Calculated properties

crystal & space group & system & theory & remark & result & lab value \\
\hline
MoN$_{2}$Ti & P-3m1, trigonal & under biaxial strain of +1% in the (0001) plane & DFT-PBE & doubtful & electronic density of states near the Fermi level (within about 0.2 eV) 0.317 states/eV per atom & - \\
Co$_{5}$NiTa$_{2}$Ti$_{2}$ & P4mm, tetragonal & uniaxial [001] strain of +1% & DFT-PBEsol & - & net spin moment 0.3 μ_B/atom & - \\
LiNa$_{5}$Se$_{6}$ & P-62m, hexagonal & - & DFT-PBEsol & - & volume per atom 24 Å³ per atom & - \\
MgHgI4 & P-4m2 & - & PBE+D3 & - & E$_{f}$ -1.0 eV atom⁻¹ & - \\
PbTi2ZrS6 & P4/mmm & - & DFT-PBE & - & volume per atom 20 Å³ per atom & - \\
ThCr2Si2-type Pd$_{2}$Sb$_{2}$Sr & I4/mmm, tetragonal & under biaxial strain of -0.75% in the (001) plane & DFT-PBEsol & - & electronic density of states near the Fermi level (within about 0.2 eV) 0.375 states/eV per atom; E(ε) − E(0) 0.874 meV per atom; average of the two in-plane principal stresses (tension taken as positive) -0.782 GPa & - \\
wurtzite gallium monoarsenide & - & cell parameters taken from AlAs & GFN1-xTB (tight binding) & - & G$_{VRH}$ 32.24 GPa; Young's modulus (Voigt–Reuss–Hill average) 87.00 GPa; elastic constant C$_{11}$ 143.6 GPa; elastic constant C$_{12}$ 79.45 GPa; elastic constant C$_{13}$ 61.55 GPa; elastic constant C$_{33}$ 173.6 GPa & unstrained GaAs (F-43m): shear modulus 46.6 GPa, Young's modulus 118 GPa \\
Mg$_{3}$PbSe$_{2}$Te$_{2}$ & R3m, rhombohedral & - & PET-MAD-S 1.6 (machine-learned potential) & - & E$_{f}$ -1.0 eV atom⁻¹ & - \\
Ge$_{2}$WZr & Pmmn, orthorhombic & - & DFT-r2SCAN & - & electronic density of states near the Fermi level (within about 0.4 eV) 0.466 states/eV per atom & - \\
GaIn$_{3}$P$_{3}$Sb & R3m, rhombohedral & - & DFT-PBE & - & lowest zone-centre optic mode frequency (negative when imaginary) 55.40 1/cm & - \\
4H-carborundum & - & under biaxial strain of +1.5% in the (0001) plane & revPBE & - & volume per atom 11 Å³ per atom & unstrained SiC (51-layer polytype, R3m): volume 10.34 Å³/atom (diffraction) \\
cubic lead(II) titanate & - & - & PET-OMat-S (machine-learned potential) & - & lowest zone-centre optic mode frequency (negative when imaginary) -191.8 1/cm & - \\
zinc-blende ZnO & - & - & vdW-DF & - & G$_{VRH}$ 49.11 GPa; Young's modulus (Voigt–Reuss–Hill average) 131.8 GPa; elastic constant C$_{44}$ 75.76 GPa & ZnO (P63mc): Young's modulus 123 GPa (298 K, isotropic average from single-crystal elastic constants); ZnO (zincite, P63mc): shear modulus 46.8 GPa (single crystal, 298 K) \\
AuBi$_{3}$ & P4/mmm, tetragonal & - & rSCAN & doubtful & Fermi velocity averaged over the Fermi surface 11.49 10⁵ m/s & - \\
Mn$_{2}$SSe & R-3m, rhombohedral & under biaxial strain of +4.5% in the (0001) plane & DFT-PBEsol & - & unit cell dimension a 3.823 Å; length of lattice vector c 16.97 Å; volumetric mass density 5.124 g/cm3; average nearest-neighbor distance ⟨d$_{NN}$⟩ 2.586 Å; shortest Mn–X distance (X in the first shell) 2.547 Å; longest center-to-vertex distance in the Mn coordination polyhedron 2.701 Å & - \\
BrCl$_{5}$RbTl$_{5}$ & Pmmm, orthorhombic & under biaxial strain of -0.8% in the (001) plane & PET-OMat-S (machine-learned potential) & - & volume per atom 36 Å³ per atom & - \\
CdCu$_{2}$O$_{4}$Sn & C2/m, monoclinic & under biaxial strain of -1.2% in the (100) plane & PBE+D3 & - & E(ε) − E(0) 2.022 meV per atom; average of the two in-plane principal stresses (tension taken as positive) -1.901 GPa & - \\
HgZnSiSe2S2 & P-4 & -1.5% biaxial strain in the (110) plane & PBE+D3(BJ) & - & electron effective mass m* 0.18 m0 & - \\
NaNbO3 & R3m & +1.5% biaxial strain in the (0001) plane & DFT-PBE & doubtful & average nearest-neighbor distance ⟨d$_{NN}$⟩ 2.029 Å & - \\
GeN$_{4}$Si$_{2}$ & P1, triclinic & uniaxial [010] strain of -0.5% & GFN1-xTB (tight binding) & - & E(ε) − E(0) 0.186 meV per atom; applied uniaxial stress (σ > 0 for tension) -1.002 GPa & - \\
HfN$_{4}$NbTi$_{2}$ & Pmm2, orthorhombic & external pressure of 1.5 GPa & DFT-PBEsol & - & volume per atom 10 Å³ per atom & - \\
Cr2HF & P-4m2 & at 1.5 GPa & DFT-PBE & not the ground state & volume per atom 10 Å³ per atom & - \\
MoTe$_{4}$Ti & - & 2D slab & DFT-PBE & - & electronic density of states near the Fermi level (within about 0.2 eV) 0.681 states/eV per atom & - \\
AlBN$_{2}$ & - & 2D slab & DFT-PBEsol & - & unit cell dimension a 2.761 Å; cell parameter along the b axis 4.982 Å; average nearest-neighbor distance ⟨d$_{NN}$⟩ 1.535 Å; out-of-plane distance between the outermost atoms 0.000 Å & - \\